Calculated properties

1. TiO2 (P3_221): LDA volume 16 Å³ per atom; vs experimental value: TiO2 (P42/mnm): volume 10.41 Å³/atom (diffraction)
2. ordered Ge0.25Si0.75 (C2/m): PET-MAD-S 1.6 (machine-learned potential) volume 21 Å³ per atom